Relaxed structures from a DFT study of Ca on C's site in Si2CN4 (Aea2)

They can include metastable forms and reference structures, such as a clean host or a free molecule. Learned potentials proposed many of the starting structures, and made any amorphous part.

A periodic cell (C11CaN48Si24, charge +2), relaxed in HSE06 with forces of up to 0.16 eV/Å left:
84
Lattice="10.9346 0 0 5.4673 -6.963 -7.2743 5.4673 6.963 -7.2743" pbc="T T T"
C 16.431 -0.027 -14.306
N 11.002 -0.147 -13.783
N 13.776 -1.19 -11.917
C 13.672 0.004 -11.902
C 19.134 0.022 -11.856
N 18.969 1.208 -11.864
N 19.298 -1.167 -11.804
N 13.569 1.198 -11.842
Si 7.669 -4.165 -9.694
Si 13.153 -4.102 -9.69
Si 10.412 -2.839 -9.679
Si 15.866 -2.737 -9.697
Si 11.485 2.768 -9.683
Si 16.937 2.845 -9.697
Si 8.776 4.109 -9.683
Si 14.183 4.128 -9.698
N 10.724 -1.218 -9.364
N 16.331 -1.155 -9.406
C 10.956 -0.042 -9.419
C 16.425 0.042 -9.447
N 11.189 1.134 -9.415
N 16.523 1.235 -9.429
N 17.046 -3.817 -8.968
N 15.719 3.847 -8.952
N 11.635 -3.824 -8.946
N 8.903 -3.27 -8.932
N 14.364 -3.128 -8.936
N 7.505 3.222 -8.937
N 12.986 3.191 -8.922
N 10.263 3.726 -8.929
Si 11.486 -4.172 -7.263
Si 8.744 -2.829 -7.274
Si 14.198 -2.776 -7.253
Si 7.674 2.813 -7.27
Si 10.412 4.121 -7.261
Si 15.855 4.118 -7.268
N 16.202 5.997 -7.3
Si 6.002 -4.087 -7.242
Si 13.148 2.831 -7.245
C 8.17 -0.016 -7.073
N 11.167 -5.807 -7.007
N 8.377 -1.198 -7.049
N 13.874 -1.148 -6.98
C 13.714 0.038 -6.996
N 7.954 1.165 -7.048
N 10.768 5.753 -7.021
N 13.56 1.228 -6.949
N 7.52 -3.792 -6.508
N 12.992 -3.763 -6.516
N 10.254 -3.201 -6.527
N 15.712 -3.163 -6.492
N 11.625 3.151 -6.497
N 6.172 3.253 -6.5
N 8.902 3.752 -6.514
N 14.349 3.862 -6.507
Si 10.404 -2.829 -4.866
Si 8.728 4.157 -4.854
Si 7.681 -4.16 -4.829
Si 13.152 -4.125 -4.841
Si 4.964 -2.805 -4.809
Si 6 2.829 -4.826
Si 11.461 2.842 -4.824
Si 14.2 4.18 -4.809
N 10.764 -1.156 -4.657
N 5.375 -1.186 -4.566
C 5.495 0.006 -4.612
C 10.911 0.026 -4.624
N 5.619 1.2 -4.602
N 11.034 1.216 -4.389
N 6.167 -3.81 -4.082
N 11.637 -3.735 -4.089
N 3.437 -3.161 -4.085
N 8.894 -3.158 -4.095
N 7.525 3.175 -4.09
N 12.991 3.163 -4.087
N 4.783 3.797 -4.085
N 10.249 3.828 -4.087
N 8.353 -1.16 -2.195
C 2.714 -0.033 -2.161
C 8.179 0.021 -2.207
N 3.038 -1.174 -2.137
N 2.248 1.097 -2.118
N 8.243 1.235 -2.14
Ca 10.746 0.683 -1.851

A periodic cell (C11CaN48Si24, charge +1, net moment 1 μB), relaxed in HSE06:
84
Lattice="10.9346 0 0 5.4673 -6.963 -7.2743 5.4673 6.963 -7.2743" pbc="T T T"
C 16.422 -0.032 -14.303
N 13.808 -1.236 -11.928
N 18.954 1.221 -11.882
C 13.69 -0.048 -11.841
C 19.127 0.039 -11.813
N 19.289 -1.146 -11.688
N 13.581 1.139 -11.697
Si 7.63 -4.209 -9.686
Si 13.12 -4.087 -9.667
Si 8.804 4.079 -9.662
Si 14.213 4.167 -9.688
Si 10.354 -2.842 -9.636
Si 15.889 -2.794 -9.638
Si 11.541 2.751 -9.637
Si 16.912 2.883 -9.636
N 16.348 -1.17 -9.391
C 10.95 -0.05 -9.364
C 16.407 0.039 -9.412
N 11.273 1.105 -9.355
N 16.468 1.244 -9.389
N 10.626 -1.206 -9.314
N 16.998 -3.976 -8.928
N 11.604 -3.797 -8.917
N 8.842 -3.301 -8.899
N 14.344 -3.119 -8.918
N 7.525 3.189 -8.919
N 13.052 3.195 -8.897
N 10.294 3.687 -8.905
N 15.767 4.016 -8.923
N 16.268 6.392 -7.471
Si 5.919 -4.553 -7.199
Si 11.447 -4.158 -7.24
Si 8.617 -2.918 -7.229
Si 14.233 -2.813 -7.219
Si 7.648 2.812 -7.237
Si 13.28 2.888 -7.214
Si 10.449 4.097 -7.245
Si 15.957 4.575 -7.24
N 5.579 -6.295 -6.969
N 11.16 -5.811 -7.011
N 8.205 -1.272 -6.993
C 8.025 -0.076 -7.026
C 13.869 0.06 -6.961
N 7.834 1.117 -7.015
N 10.754 5.748 -7.015
N 14.044 -1.135 -6.941
N 13.705 1.255 -6.927
N 7.458 -4.012 -6.502
N 12.935 -3.698 -6.484
N 15.695 -3.431 -6.48
N 10.174 -3.237 -6.507
N 11.716 3.19 -6.498
N 6.187 3.433 -6.495
N 8.957 3.661 -6.484
N 14.419 4.018 -6.504
Si 10.383 -2.855 -4.854
Si 5.972 2.862 -4.864
Si 7.679 -4.24 -4.799
Si 13.139 -4.106 -4.818
Si 4.988 -2.878 -4.846
C 5.493 -0.012 -4.76
C 10.922 0.009 -4.751
Si 11.492 2.857 -4.841
Si 8.741 4.101 -4.832
Si 14.21 4.222 -4.796
N 5.387 -1.215 -4.743
N 10.748 -1.172 -4.695
N 5.603 1.191 -4.741
N 11.065 1.201 -4.577
N 11.628 -3.731 -4.05
N 3.457 -3.17 -4.07
N 8.887 -3.196 -4.082
N 7.5 3.155 -4.075
N 12.997 3.182 -4.076
N 6.185 -3.831 -4.037
N 4.77 3.792 -4.043
N 10.258 3.777 -4.048
N 8.269 -1.142 -2.302
C 2.751 -0.077 -2.19
C 8.105 0.036 -2.221
N 2.286 1.045 -2.246
N 3.107 -1.207 -2.097
Ca 10.713 0.556 -2.11
N 8.16 1.244 -2.102

A periodic cell (C11CaN48Si24), relaxed in HSE06 with forces of up to 0.11 eV/Å left:
84
Lattice="10.9346 0 0 5.4673 -6.963 -7.2743 5.4673 6.963 -7.2743" pbc="T T T"
C 16.394 0.002 -14.311
Ca 10.922 0.022 -12.179
N 13.989 -1.221 -11.876
C 13.706 -0.064 -11.875
C 19.087 0.065 -11.874
N 18.803 1.222 -11.873
N 19.527 -1.064 -11.809
N 13.273 1.067 -11.806
Si 7.653 -4.168 -9.713
Si 13.12 -4.134 -9.709
Si 15.906 -2.872 -9.675
Si 10.365 -2.843 -9.678
Si 11.493 2.844 -9.676
Si 16.887 2.873 -9.674
Si 8.739 4.139 -9.709
Si 14.207 4.171 -9.71
N 10.79 -1.189 -9.473
N 16.328 -1.208 -9.483
C 16.396 0.001 -9.493
N 16.463 1.209 -9.48
C 10.931 0.001 -9.394
N 11.069 1.194 -9.444
N 17.052 -3.956 -8.953
N 14.344 -3.164 -8.966
N 7.515 3.163 -8.971
N 10.262 3.79 -8.952
N 15.743 3.958 -8.952
N 11.599 -3.781 -8.949
N 8.841 -3.167 -8.95
N 13.017 3.171 -8.949
Si 5.886 -4.646 -7.302
Si 11.412 -4.127 -7.272
Si 8.601 -2.874 -7.263
Si 14.231 -2.845 -7.276
Si 7.631 2.847 -7.282
Si 13.257 2.877 -7.263
Si 10.444 4.13 -7.273
Si 15.978 4.641 -7.3
N 5.313 -6.228 -6.994
N 11.071 -5.769 -7.004
N 8.193 -1.227 -7.003
N 14.012 -1.16 -7.014
C 8.027 -0.032 -7.033
C 13.831 0.033 -7.031
N 7.851 1.162 -7.026
N 13.659 1.227 -7.01
N 10.782 5.772 -7.009
N 5.61 6.225 -6.982
N 7.458 -3.982 -6.559
N 14.403 3.982 -6.558
N 12.915 -3.704 -6.527
N 15.691 -3.433 -6.548
N 10.166 -3.176 -6.541
N 11.693 3.18 -6.541
N 6.171 3.428 -6.545
N 8.943 3.705 -6.525
Si 7.638 -4.21 -4.873
Si 13.082 -4.062 -4.856
Si 4.945 -2.869 -4.93
Si 10.34 -2.803 -4.869
Si 11.518 2.807 -4.869
Si 5.979 2.863 -4.928
Si 8.776 4.063 -4.855
Si 14.223 4.211 -4.873
N 5.336 -1.206 -4.78
C 5.466 -0.005 -4.797
N 5.596 1.196 -4.785
C 10.93 0.002 -4.65
N 10.595 -1.149 -4.634
N 11.264 1.154 -4.629
N 6.129 -3.836 -4.101
N 11.59 -3.707 -4.089
N 8.859 -3.258 -4.105
N 3.435 -3.187 -4.114
N 7.489 3.188 -4.116
N 12.997 3.267 -4.106
N 10.268 3.709 -4.089
N 4.791 3.823 -4.099
N 8.249 -1.185 -2.259
C 2.784 -0.005 -2.252
N 2.689 1.19 -2.281
N 2.911 -1.196 -2.196
C 8.142 0.009 -2.244
N 7.998 1.198 -2.199

A periodic cell (C11CaN48Si24, charge -1, net moment 1 μB), relaxed in HSE06:
84
Lattice="10.9346 0 0 5.4673 -6.963 -7.2743 5.4673 6.963 -7.2743" pbc="T T T"
C 16.346 0.029 -14.317
Ca 10.938 -0.123 -12.453
N 19.44 -1.125 -12.085
N 14.006 -1.058 -11.993
C 19.116 0.021 -11.935
C 13.717 0.097 -11.915
N 13.286 1.224 -11.816
N 18.902 1.196 -11.751
Si 13.123 -4.109 -9.751
Si 7.713 -4.02 -9.762
Si 11.408 2.874 -9.765
Si 10.391 -2.901 -9.665
Si 15.883 -2.806 -9.698
N 10.836 -1.202 -9.705
N 10.958 1.204 -9.721
Si 16.929 2.864 -9.703
Si 8.707 4.229 -9.737
C 10.897 0.002 -9.638
Si 14.185 4.163 -9.636
N 16.18 -1.149 -9.456
C 16.358 0.037 -9.514
N 16.519 1.225 -9.543
N 17.135 -3.722 -8.962
N 14.369 -3.207 -8.963
N 12.924 3.146 -8.994
N 7.533 3.2 -9.014
N 10.212 3.82 -8.972
N 11.662 -3.752 -8.884
N 8.884 -3.078 -8.881
N 15.72 3.812 -8.896
Si 7.763 2.704 -7.373
Si 5.997 -4.158 -7.281
Si 14.199 -2.88 -7.286
N 13.011 0.978 -7.293
N 8.58 1.207 -7.325
Si 12.982 2.665 -7.338
Si 10.361 4.17 -7.296
Si 11.466 -4.133 -7.229
Si 8.74 -2.762 -7.221
C 13.392 -0.149 -7.158
Si 15.887 3.742 -7.16
C 8.464 0.031 -7.112
N 10.759 5.801 -7.059
N 10.989 -5.74 -6.97
N 13.721 -1.287 -6.998
N 5.467 -5.708 -6.925
N 8.381 -1.144 -6.87
N 6.218 2.623 -6.719
N 15.726 -3.111 -6.551
N 14.299 3.367 -6.571
N 8.832 3.831 -6.559
N 13.006 -3.87 -6.508
N 7.531 -3.74 -6.516
N 10.276 -3.111 -6.492
N 11.55 3.195 -6.545
N 5.268 4.693 -5.789
Si 5.98 3.017 -4.971
Si 14.453 4.138 -5.005
Si 4.918 -2.667 -4.893
Si 8.748 4.204 -4.886
Si 7.641 -4.05 -4.844
Si 13.135 -4.121 -4.819
Si 10.4 -2.728 -4.818
Si 11.517 2.921 -4.843
N 5.192 -1.053 -4.606
C 5.552 0.115 -4.608
C 10.967 0.088 -4.576
N 11.226 1.256 -4.56
N 10.711 -1.09 -4.547
N 5.91 1.246 -4.549
N 6.13 -3.653 -4.13
N 11.624 -3.699 -4.095
N 8.896 -3.154 -4.058
N 3.422 -3.127 -4.129
N 7.468 3.393 -4.109
N 12.994 3.394 -4.133
N 10.234 3.82 -4.111
N 4.636 3.399 -3.882
C 2.748 0.092 -2.255
N 8.033 1.201 -2.342
N 2.638 1.284 -2.268
N 2.855 -1.11 -2.185
C 8.182 0.017 -2.235
N 8.317 -1.174 -2.093

A periodic cell (C11CaN48Si24, charge -2), relaxed in HSE06:
84
Lattice="10.9346 0 0 5.4673 -6.963 -7.2743 5.4673 6.963 -7.2743" pbc="T T T"
C 16.347 0.034 -14.317
Ca 10.987 -0.079 -12.577
N 19.424 -1.131 -12.099
N 14.003 -1.047 -11.993
C 19.115 0.016 -11.938
C 13.724 0.112 -11.897
N 13.328 1.245 -11.771
N 18.876 1.185 -11.734
Si 7.696 -4.022 -9.751
Si 11.405 2.876 -9.771
Si 13.121 -4.102 -9.747
Si 10.382 -2.898 -9.651
Si 15.891 -2.82 -9.682
N 10.82 -1.199 -9.663
N 10.959 1.207 -9.724
Si 16.932 2.864 -9.703
Si 8.71 4.234 -9.743
C 10.889 0.005 -9.64
Si 14.182 4.165 -9.635
N 16.172 -1.147 -9.465
C 16.356 0.036 -9.515
N 16.52 1.227 -9.537
N 17.129 -3.734 -8.96
N 14.365 -3.204 -8.962
N 7.536 3.204 -9.016
N 12.919 3.151 -8.99
N 10.21 3.819 -8.968
N 11.659 -3.749 -8.878
N 8.877 -3.083 -8.871
N 15.717 3.806 -8.897
Si 7.767 2.711 -7.375
Si 5.964 -4.296 -7.262
Si 14.22 -2.886 -7.277
N 12.993 0.977 -7.295
N 8.598 1.221 -7.33
Si 12.975 2.664 -7.336
Si 10.357 4.175 -7.295
Si 11.472 -4.124 -7.222
Si 8.723 -2.771 -7.211
C 13.363 -0.156 -7.168
Si 15.882 3.724 -7.162
C 8.484 0.042 -7.121
N 10.762 5.805 -7.063
N 5.562 -5.817 -6.964
N 10.992 -5.736 -6.969
N 13.671 -1.299 -7.017
N 8.409 -1.131 -6.882
N 6.224 2.617 -6.723
N 15.75 -3.058 -6.571
N 14.294 3.353 -6.568
N 8.83 3.839 -6.554
N 13.011 -3.873 -6.504
N 7.519 -3.721 -6.502
N 10.276 -3.109 -6.489
N 11.547 3.202 -6.542
N 5.253 4.653 -5.776
Si 5.972 3.031 -4.969
Si 14.463 4.139 -5.001
Si 7.635 -4.042 -4.851
Si 4.923 -2.662 -4.915
Si 8.745 4.217 -4.88
Si 13.144 -4.133 -4.818
Si 10.4 -2.728 -4.816
Si 11.517 2.931 -4.836
N 5.174 -1.043 -4.573
C 5.539 0.122 -4.596
C 10.967 0.092 -4.576
N 5.902 1.253 -4.553
N 11.221 1.261 -4.57
N 10.715 -1.087 -4.544
N 11.627 -3.696 -4.094
N 6.135 -3.63 -4.122
N 3.428 -3.132 -4.132
N 8.897 -3.144 -4.053
N 7.467 3.397 -4.108
N 12.993 3.397 -4.129
N 10.232 3.826 -4.107
N 4.634 3.396 -3.863
C 2.754 0.094 -2.268
N 8.022 1.203 -2.346
N 2.666 1.284 -2.316
N 2.857 -1.11 -2.186
C 8.18 0.021 -2.231
N 8.313 -1.17 -2.089

A periodic cell (C11CaN48Si24, charge +4), relaxed in HSE06 with forces of up to 0.13 eV/Å left:
84
Lattice="10.9346 0 0 5.4673 -6.963 -7.2743 5.4673 6.963 -7.2743" pbc="T T T"
C 16.391 0.014 -14.299
Ca 10.974 -0.121 -12.256
N 19.629 -1.111 -12.141
N 13.172 1.103 -12.096
C 13.676 -0.003 -11.959
C 19.129 -0.003 -11.99
N 13.94 -1.153 -11.806
N 18.84 1.138 -11.821
N 10.939 -1.158 -9.768
Si 13.149 -4.192 -9.707
Si 7.739 -4.083 -9.733
Si 10.448 -2.807 -9.732
Si 15.861 -2.797 -9.731
Si 16.939 2.798 -9.733
Si 11.405 2.854 -9.696
Si 14.127 4.109 -9.733
Si 8.701 4.22 -9.714
C 10.922 0.029 -9.532
C 16.402 0.002 -9.452
N 10.905 1.225 -9.496
N 16.202 -1.18 -9.437
N 16.601 1.185 -9.409
N 11.638 -3.773 -8.961
N 17.129 -3.74 -9.003
N 14.375 -3.236 -8.956
N 8.924 -3.059 -8.98
N 12.939 3.098 -8.975
N 7.492 3.244 -8.96
N 15.671 3.745 -9.012
N 10.222 3.855 -8.96
Si 6.158 -3.96 -7.367
Si 15.702 3.928 -7.374
Si 11.418 -4.162 -7.288
Si 14.103 -2.876 -7.317
Si 8.811 -2.692 -7.301
Si 13.038 2.687 -7.309
Si 7.769 2.872 -7.326
Si 10.437 4.196 -7.276
N 13.405 1.056 -7.079
N 10.943 -5.75 -7.02
N 8.431 -1.069 -7.049
C 13.7 -0.099 -7.035
C 8.162 0.093 -7.027
N 7.871 1.261 -6.953
N 10.902 5.778 -6.958
N 14.015 -1.261 -6.942
N 14.287 3.643 -6.555
N 4.981 -4.908 -6.477
N 12.958 -3.862 -6.54
N 7.574 -3.67 -6.546
N 15.653 -3.434 -6.485
N 10.286 -3.095 -6.539
N 11.569 3.11 -6.544
N 6.208 3.399 -6.493
N 8.896 3.869 -6.538
N 5.947 4.863 -6.477
Si 13.084 -4.15 -4.852
Si 7.649 -4.134 -4.882
Si 11.472 2.788 -4.851
Si 14.204 4.123 -4.901
Si 4.898 -2.816 -4.793
Si 10.384 -2.784 -4.846
N 5.331 -1.208 -4.843
C 5.471 -0.017 -4.838
N 5.612 1.174 -4.841
Si 6.025 2.785 -4.797
Si 8.771 4.139 -4.849
N 10.646 -1.163 -4.503
C 10.934 0.001 -4.536
N 11.224 1.164 -4.509
N 6.128 -3.789 -4.112
N 11.597 -3.772 -4.115
N 8.875 -3.257 -4.113
N 3.396 -3.209 -4.102
N 7.521 3.201 -4.104
N 12.976 3.27 -4.114
N 4.786 3.759 -4.134
N 10.256 3.763 -4.111
N 2.879 -1.108 -2.275
C 8.151 -0.056 -2.213
C 2.76 0.083 -2.228
N 7.987 1.13 -2.243
N 8.307 -1.246 -2.126
N 2.642 1.276 -2.124

A periodic cell (C11CaN48Si24, charge +3, net moment 1 μB), relaxed in HSE06 with forces of up to 0.14 eV/Å left:
84
Lattice="10.9346 0 0 5.4673 -6.963 -7.2743 5.4673 6.963 -7.2743" pbc="T T T"
C 16.39 0.009 -14.301
Ca 11.052 -0.354 -12.35
N 19.629 -1.115 -12.1
N 13.184 1.113 -12.093
C 19.143 -0.003 -11.961
C 13.682 0.008 -11.947
N 13.945 -1.143 -11.792
N 18.825 1.133 -11.806
N 10.938 -1.173 -9.759
Si 13.143 -4.19 -9.703
Si 7.74 -4.081 -9.734
Si 10.443 -2.821 -9.724
Si 15.857 -2.796 -9.724
Si 11.4 2.84 -9.69
Si 16.922 2.815 -9.712
Si 14.129 4.098 -9.718
Si 8.695 4.212 -9.703
C 10.923 0.018 -9.545
N 10.916 1.212 -9.478
N 16.206 -1.182 -9.421
C 16.4 0.004 -9.446
N 16.594 1.186 -9.417
N 17.128 -3.743 -8.998
N 8.92 -3.061 -8.966
N 12.932 3.094 -8.97
N 7.483 3.246 -8.957
N 15.652 3.739 -8.995
N 10.218 3.845 -8.956
N 11.638 -3.776 -8.944
N 14.37 -3.233 -8.948
Si 6.152 -3.946 -7.361
Si 15.751 4.045 -7.352
Si 11.417 -4.163 -7.274
Si 14.096 -2.874 -7.309
Si 8.808 -2.686 -7.29
Si 13.063 2.711 -7.299
Si 7.719 2.903 -7.304
Si 10.43 4.181 -7.272
N 13.418 1.07 -7.06
N 10.942 -5.754 -7.011
N 8.439 -1.067 -7.043
C 13.699 -0.087 -7.028
C 8.185 0.103 -7.037
N 7.914 1.271 -6.981
N 10.9 5.773 -6.976
N 13.996 -1.257 -6.948
N 14.299 3.675 -6.568
N 5.976 4.949 -6.565
N 4.966 -4.898 -6.481
N 12.956 -3.861 -6.526
N 7.566 -3.663 -6.541
N 15.649 -3.421 -6.482
N 10.282 -3.099 -6.529
N 11.579 3.115 -6.539
N 6.213 3.366 -6.48
N 8.903 3.858 -6.527
Si 7.639 -4.126 -4.876
Si 14.214 4.119 -4.91
Si 13.081 -4.158 -4.837
Si 4.893 -2.814 -4.782
Si 10.382 -2.788 -4.837
N 5.307 -1.209 -4.826
C 5.481 -0.018 -4.814
N 5.662 1.163 -4.805
Si 6.016 2.805 -4.824
Si 11.47 2.798 -4.849
Si 8.761 4.143 -4.847
N 10.651 -1.163 -4.505
C 10.93 0.004 -4.538
N 11.211 1.17 -4.512
N 6.124 -3.781 -4.102
N 11.593 -3.772 -4.103
N 3.391 -3.213 -4.092
N 8.869 -3.25 -4.108
N 7.51 3.216 -4.09
N 12.973 3.271 -4.114
N 4.765 3.724 -4.106
N 10.251 3.769 -4.104
N 2.901 -1.106 -2.286
C 8.141 -0.058 -2.212
C 2.767 0.081 -2.232
N 7.983 1.131 -2.235
N 8.293 -1.248 -2.134
N 2.641 1.275 -2.131

A periodic cell (C11CaN48Si24, charge -2), relaxed in HSE06 with forces of up to 0.20 eV/Å left:
84
Lattice="10.9346 0 0 5.4673 -6.963 -7.2743 5.4673 6.963 -7.2743" pbc="T T T"
C 16.38 -0.041 -14.297
C 19.111 -0.072 -11.894
N 18.933 1.118 -11.895
N 19.275 -1.257 -11.824
N 13.977 -1.28 -11.73
C 13.592 -0.16 -11.545
N 13.253 0.965 -11.298
N 11.487 3.116 -11.288
Si 10.477 -2.832 -9.799
N 11.09 -1.242 -9.782
Si 13.114 -4.277 -9.69
Si 15.859 -2.927 -9.66
Si 16.826 2.762 -9.685
Si 14.072 3.963 -9.742
Si 8.645 4.143 -9.687
Si 7.727 -4.034 -9.639
C 10.985 -0.057 -9.602
Si 11.325 2.75 -9.641
N 16.136 -1.264 -9.484
C 16.394 -0.09 -9.471
N 10.888 1.125 -9.399
N 16.65 1.082 -9.432
N 11.598 -3.862 -8.957
N 8.952 -2.983 -9.017
N 15.563 3.646 -8.964
N 17.128 -3.795 -8.856
N 14.349 -3.331 -8.923
N 12.844 3.078 -8.903
N 7.396 3.241 -8.95
N 10.132 3.754 -8.89
Ca 6.028 -6.325 -7.751
Si 8.871 -2.247 -7.402
N 9.542 -0.642 -7.427
Si 11.373 -4.161 -7.273
Si 14.17 -2.913 -7.259
C 8.818 0.315 -7.263
Si 7.593 2.861 -7.275
Si 15.815 4.263 -7.283
Si 13.073 2.731 -7.242
Si 10.352 4.102 -7.216
Si 6.4 -3.388 -7.103
N 13.7 -1.289 -7.122
C 13.56 -0.1 -7.082
N 8.119 1.268 -7.061
N 16.144 5.816 -7.076
N 11.001 -5.808 -7.002
N 13.411 1.087 -6.997
N 10.83 5.721 -7.003
N 7.345 -2.076 -6.836
N 10.156 -3.176 -6.562
N 6.073 3.083 -6.559
N 12.918 -3.859 -6.521
N 15.674 -3.182 -6.476
N 11.537 3.064 -6.482
N 14.283 3.681 -6.526
N 8.82 3.823 -6.488
N 7.094 -4.767 -6.397
Si 10.219 -2.969 -4.862
Si 5.969 2.719 -4.908
Si 14.179 4.076 -4.88
Si 7.454 -4.486 -4.796
Si 13.04 -4.221 -4.84
Si 4.839 -2.879 -4.789
Si 11.457 2.671 -4.802
Si 8.711 4.051 -4.791
C 10.848 -0.153 -4.552
C 5.408 -0.089 -4.566
N 5.674 1.077 -4.611
N 10.515 -1.305 -4.506
N 11.191 1.006 -4.515
N 5.115 -1.244 -4.437
N 11.508 -3.885 -4.114
N 8.739 -3.447 -4.132
N 3.297 -3.226 -4.075
N 7.471 3.084 -4.088
N 12.957 3.127 -4.065
N 4.748 3.65 -4.14
N 10.212 3.592 -4.044
N 8.16 -1.342 -2.364
C 8.096 -0.153 -2.278
N 2.901 -1.134 -2.223
C 2.808 0.062 -2.21
N 8.037 1.051 -2.159
N 2.636 1.252 -2.086

A periodic cell (C11CaN48Si24, charge +2), relaxed in DD-RSH-CAM with forces of up to 0.18 eV/Å left:
84
Lattice="10.9346 0 0 5.4673 -6.963 -7.2743 5.4673 6.963 -7.2743" pbc="T T T"
C 16.426 -0.017 -14.322
N 11.005 -0.086 -13.861
N 13.835 -1.174 -11.897
N 19.33 -1.16 -11.867
C 13.67 0.007 -11.91
C 19.137 0.018 -11.888
N 13.507 1.188 -11.886
N 18.947 1.193 -11.878
Si 7.677 -4.155 -9.677
Si 13.147 -4.105 -9.676
Si 10.413 -2.825 -9.669
Si 15.868 -2.754 -9.68
Si 11.475 2.786 -9.673
Si 16.949 2.828 -9.684
Si 8.766 4.114 -9.672
Si 14.186 4.117 -9.684
C 10.949 -0.024 -9.453
C 16.428 0.026 -9.454
N 10.723 -1.194 -9.413
N 16.285 -1.159 -9.415
N 11.175 1.147 -9.446
N 16.576 1.207 -9.444
N 11.642 -3.791 -8.924
N 17.058 -3.813 -8.945
N 8.908 -3.255 -8.913
N 14.379 -3.173 -8.914
N 7.501 3.232 -8.912
N 12.974 3.203 -8.903
N 10.249 3.73 -8.91
N 15.712 3.8 -8.929
Si 11.478 -4.164 -7.251
Si 8.739 -2.816 -7.257
Si 7.688 2.817 -7.252
Si 15.855 4.077 -7.259
N 16.2 6.062 -7.344
Si 5.997 -4.137 -7.223
Si 14.199 -2.792 -7.24
Si 13.138 2.817 -7.236
Si 10.415 4.135 -7.248
C 8.185 -0.004 -7.067
N 11.167 -5.805 -7.035
N 8.407 -1.175 -7.048
N 13.88 -1.155 -7.018
C 13.698 0.021 -7.024
N 7.964 1.169 -7.043
N 13.514 1.2 -6.98
N 10.757 5.771 -7.033
N 7.505 -3.76 -6.494
N 12.977 -3.752 -6.496
N 10.241 -3.211 -6.504
N 15.706 -3.192 -6.48
N 11.633 3.175 -6.476
N 6.188 3.269 -6.478
N 8.913 3.753 -6.492
N 14.364 3.815 -6.492
Si 7.675 -4.151 -4.825
Si 13.154 -4.132 -4.829
Si 4.958 -2.806 -4.807
Si 10.408 -2.837 -4.848
Si 6.002 2.829 -4.807
Si 11.465 2.839 -4.81
Si 8.733 4.162 -4.834
Si 14.202 4.173 -4.803
N 5.31 -1.169 -4.597
N 10.751 -1.159 -4.649
C 5.483 0.01 -4.636
C 10.923 0.012 -4.63
N 5.66 1.191 -4.621
N 11.073 1.196 -4.417
N 6.18 -3.768 -4.059
N 11.646 -3.732 -4.068
N 3.447 -3.188 -4.065
N 8.908 -3.192 -4.071
N 7.515 3.204 -4.067
N 12.984 3.187 -4.066
N 4.769 3.771 -4.064
N 10.239 3.79 -4.06
N 3.006 -1.169 -2.173
N 8.401 -1.163 -2.205
C 2.713 -0.027 -2.182
C 8.185 0.005 -2.226
N 8.196 1.211 -2.174
N 2.282 1.108 -2.133
Ca 10.749 0.72 -1.878

A periodic cell (C11CaN48Si24, charge +1, net moment 1 μB), relaxed in DD-RSH-CAM with forces of up to 0.15 eV/Å left:
84
Lattice="10.9346 0 0 5.4673 -6.963 -7.2743 5.4673 6.963 -7.2743" pbc="T T T"
C 16.418 -0.024 -14.321
N 13.854 -1.223 -11.908
C 13.69 -0.046 -11.851
N 18.922 1.204 -11.879
C 19.13 0.034 -11.839
N 19.327 -1.14 -11.746
N 13.54 1.132 -11.741
Si 7.642 -4.199 -9.673
Si 13.118 -4.092 -9.663
Si 8.796 4.082 -9.656
Si 14.215 4.156 -9.675
Si 10.362 -2.835 -9.635
Si 15.883 -2.81 -9.634
Si 11.526 2.765 -9.636
Si 16.92 2.871 -9.632
N 10.646 -1.193 -9.36
N 16.31 -1.175 -9.41
C 10.943 -0.037 -9.4
C 16.408 0.025 -9.428
N 11.24 1.118 -9.389
N 16.508 1.219 -9.409
N 17.014 -3.967 -8.915
N 11.612 -3.777 -8.899
N 8.853 -3.285 -8.885
N 14.354 -3.159 -8.899
N 7.521 3.199 -8.903
N 13.033 3.206 -8.886
N 10.283 3.698 -8.891
N 15.759 3.973 -8.904
N 16.279 6.398 -7.497
Si 5.925 -4.534 -7.191
Si 11.45 -4.156 -7.229
Si 8.631 -2.904 -7.216
Si 14.226 -2.822 -7.213
Si 7.658 2.815 -7.229
Si 13.263 2.878 -7.21
Si 10.443 4.11 -7.233
Si 15.955 4.545 -7.237
N 5.572 -6.285 -6.987
N 11.161 -5.812 -7.035
N 8.243 -1.25 -6.999
N 14.015 -1.141 -6.972
C 8.057 -0.063 -7.032
C 13.831 0.044 -6.986
N 7.866 1.122 -7.024
N 13.651 1.23 -6.952
N 10.743 5.764 -7.033
N 7.455 -3.978 -6.49
N 12.937 -3.705 -6.468
N 15.692 -3.42 -6.47
N 10.18 -3.242 -6.487
N 11.71 3.204 -6.481
N 6.195 3.422 -6.485
N 8.954 3.673 -6.469
N 14.427 3.977 -6.496
Si 5.975 2.858 -4.855
Si 7.677 -4.229 -4.793
Si 13.137 -4.118 -4.807
Si 4.979 -2.873 -4.837
Si 10.386 -2.856 -4.835
C 5.487 -0.01 -4.759
Si 11.491 2.85 -4.829
Si 8.743 4.108 -4.818
Si 14.212 4.208 -4.796
N 5.342 -1.201 -4.744
N 10.728 -1.168 -4.673
C 10.929 0.001 -4.731
N 5.634 1.182 -4.739
N 11.102 1.184 -4.569
N 3.461 -3.201 -4.056
N 8.897 -3.215 -4.062
N 7.491 3.183 -4.062
N 12.986 3.2 -4.057
N 6.192 -3.799 -4.029
N 11.634 -3.726 -4.037
N 10.249 3.75 -4.035
N 4.76 3.767 -4.033
N 8.317 -1.143 -2.288
C 2.744 -0.068 -2.204
C 8.122 0.025 -2.234
N 2.309 1.06 -2.236
N 3.071 -1.201 -2.144
Ca 10.717 0.592 -2.104
N 8.136 1.227 -2.147
